DFT results

Within DFT (PBEsol), an atomically thin sheet of BiSbSe3 (remark: without LO-TO splitting) is found to have a highest-frequency Γ mode without LO–TO splitting of 201 1/cm. cubic BaTiO3 in Pm-3m (+2.25% shear strain between [001] and [110]) was studied in GLLB-SC, where its me* equals 0.78 mₑ. Experiment gives BaTiO3 (P4mm) an electron mass of 6.5 m_e (n-type). Within SCAN, rhombohedral GeZnO2 in #166 (remark: doubtful: it includes the strain energy of another functional's geometry) is found to have an E_form of -1.0 eV atom⁻¹. Within DFT (r2SCAN), trigonal InGaPAs in #156 (+1.8% shear strain between [1-100] and [11-20]) is found to have a computed band gap Eg of 0.0 eV. Within DFT (r2SCAN), rhombohedral ScInO3 in #148 is found to have a unit-cell parameter a of 5.432 angstrom, a c lattice constant of 14.44 angstrom, a calculated density of 5.609 g cm⁻³ and an average nearest-neighbour interatomic distance of 2.085 angstrom. Within LDA (VWN), orthorhombic SnPt3S4 in #47 is found to have a N(E) within ~0.2 eV of EF of 0.186 states/eV per atom. Within DFT (PBEsol), Ba7CaSn8O24 in Pm-3m is found to have a directional harmonic mean hole mass ⟨1/mh*⟩⁻¹ of 0.973 mₑ. Within DFT (r2SCAN), inverse perovskite Sc3InN is found to have a mean atomic volume of 18 Å3/atom. Measurements on it find a volume of 17.60 Å³/atom (diffraction). Within DFT (PBE), TaNbN2 in Ama2 (-1.6% biaxial strain in the (100) plane) is found to have a unit-cell parameter a of 5.816 angstrom, a length of lattice vector b of 5.816 angstrom, a c lattice constant of 10.08 angstrom, a calculated density of 11.76 g cm⁻³, an average nearest-neighbour interatomic distance of 2.215 angstrom and a min. Ta–1NN distance of 2.211 angstrom. tetragonal CoNiSi4 in #123 was studied in DFT (LDA), where its mean atomic volume equals 12 Å3/atom. SiO2 in Ima2 was studied in non-SCC DFTB (tight binding), where its mean atomic volume equals 17 Å3/atom. When SiO2 (P3221) is measured, the volume is 12.56 Å³/atom (diffraction). Within WC, Ag3BrI2 in P-3m1 is found to have an E_form of -0.4 eV atom⁻¹. cubic Hf4C3N in #221 (+1.6% biaxial strain in the (001) plane) was studied in CHGNet 0.3.0 (machine-learned potential), where its mean atomic volume equals 13 Å3/atom. CaTaO3 in Pm-3m was studied in DFT (PBE), where its lowest ω_opt(Γ) (< 0 if imaginary) equals -83.13 1/cm. Ga7Te10 in R32 (at 6 GPa) was studied in DFT (r2SCAN), where its unit-cell parameter a equals 13.71 angstrom, its c lattice constant equals 17.29 angstrom, its calculated density equals 6.248 g cm⁻³, its average nearest-neighbour interatomic distance equals 2.549 angstrom, its min. Te–1NN distance equals 2.528 angstrom and its maximum first-shell Te–neighbour separation r_max equals 2.629 angstrom. When Ga7Te10 (R32) at ambient pressure is measured, a = 14.323, c = 17.855 Å (diffraction). trigonal HgO (mercury oxide) in #154 (+1.5% uniaxial strain along [1-100], other dimensions held) was studied in PBE+D3(BJ), where its lowest ω_opt(Γ) (< 0 if imaginary) equals 35.58 1/cm, its average electronic part of the relative permittivity equals 6.022 and its directionally averaged long-wavelength refractive index equals 2.454. Measurements on unstrained HgO (yellow, Pnma) find a refractive index of 2.37. Within PET-MAD-S 1.6+D3(BJ) (machine-learned potential), hexagonal K5AuPBi in #186 is found to have an E_form of -0.5 eV atom⁻¹. hcp rhenium (+1.5% biaxial strain in the (0001) plane, other dimensions held) was studied in DFT (PBEsol), where its lowest ω_opt(Γ) (< 0 if imaginary) equals 76.04 1/cm. Within DFT (PBE), monoclinic Li2CoRhO4 in #12 (-0.5% biaxial strain in the (100) plane) is found to have a mean atomic volume of 9 Å3/atom. Within DFT (r2SCAN), tetragonal NiSc2O4 in #139 is found to have a computed band gap Eg of 0.0 eV. tetragonal RbNiFeAs2 in #119 was studied in PET-OMat-S (machine-learned potential), where its compression modulus equals 39 GPa. tetragonal TiNbSi4 in #139 was studied in DFT (PBEsol), where its calculated density equals 4.318 g cm⁻³, its average nearest-neighbour interatomic distance equals 2.561 angstrom, its unit-cell parameter a equals 5.078 angstrom, its c lattice constant equals 7.549 angstrom and its mean distance between the titanium site and the 8 closest atoms equals 2.605 angstrom. Within MACE-MPA-0 (machine-learned potential), tetragonal Pb8Sb4OH2 in #139 is found to have a mean atomic volume of 27 Å3/atom. NbCrN2 in P4/mmm was studied in PET-OMat-S (machine-learned potential), where its mean atomic volume equals 10 Å3/atom.